crystal & symmetry & case & functional & V/N [Å^3/atom] & measured \\
\hline
Cd2MgTe3 & P6_3mc, hexagonal & - & PBEsol & 34.1 & - \\
W2Ni & Fm-3m, cubic & - & SevenNet-l3i5 (machine-learned potential) & 16.0 & - \\
Cu3Au-type Ir3Pa & - & (001)-plane biaxial strain: -2.4% & r²SCAN+SOC & 16.3 & unstrained Ir3Pa (Pm-3m): volume 16.57 Å³/atom (diffraction) \\
LiHTa2O6 & R3 & at 10 GPa & PBE & 9.4 & - \\
Ta2NbVO10 & Pm & +3% uniaxial strain along [100] & r2SCAN & 13.7 & - \\
SiO2 & Fd-3m & at 3 GPa & rev-vdW-DF2 & 17.0 & SiO2 (Fd-3m) at ambient pressure: volume 15.04 Å³/atom (diffraction) \\
TlMnCsF6 & Imma, orthorhombic & - & PBE+U & 20.0 & - \\
HgY & Pm-3m, cubic & - & r2SCAN & 25.4 & volume 24.92 Å³/atom (diffraction) \\
Mn2CrPO7 & Cm, monoclinic & - & PBE+U & 12.0 & - \\
V2Co3Cu3 & C2/m & -4.5% uniaxial strain along [001] & PBE & 11.4 & - \\
Ni9BaSi4 & I4/mcm, tetragonal & - & PBE & 12.9 & - \\
SnPb4S3Te2 & I4mm, tetragonal & -2% uniaxial strain parallel to [110] & LDA & 27.5 & - \\
NiLa2S4 & I4/mmm, tetragonal & - & PBE & 23.2 & - \\
ZrBr4 & P2/c & +3% biaxial strain in the (001) plane & r²SCAN+D3(BJ) & 34.0 & - \\
Pd2GeSi & Cm & - & LDA & 14.8 & - \\
CrAgS2 & R3m, rhombohedral & - & PET-OMat-S (machine-learned potential) & 18.5 & volume 18.11 Å³/atom (diffraction) \\
GaInNAs & R3m, rhombohedral & (11-20)-plane biaxial strain: +1% & PBEsol & 18.8 & - \\
VTi2Ca3O9 & Cmcm, orthorhombic & - & PBE+U & 11.8 & - \\
Sr3SeTe2 & P-6m2, hexagonal & - & PBEsol & 34.1 & - \\
wurtzite CuI & - & - & MACE-MPA-0+D3(BJ) (machine-learned potential) & 26.6 & volume 28.51 Å³/atom (diffraction) \\
La2O3 & P6/mmm & started as P321 & PET-OMAD-S+D3(BJ) (machine-learned potential) & 22.7 & La2O3 (Ia-3): volume 18.62 Å³/atom (diffraction) \\
Ti2LaKO6 & Amm2, orthorhombic & - & PBEsol & 11.8 & - \\
SiC4 & R3m, rhombohedral & - & PBE & 7.6 & - \\
Co5PdGeSi5 & Pmm2, orthorhombic & - & PBEsol & 11.6 & - \\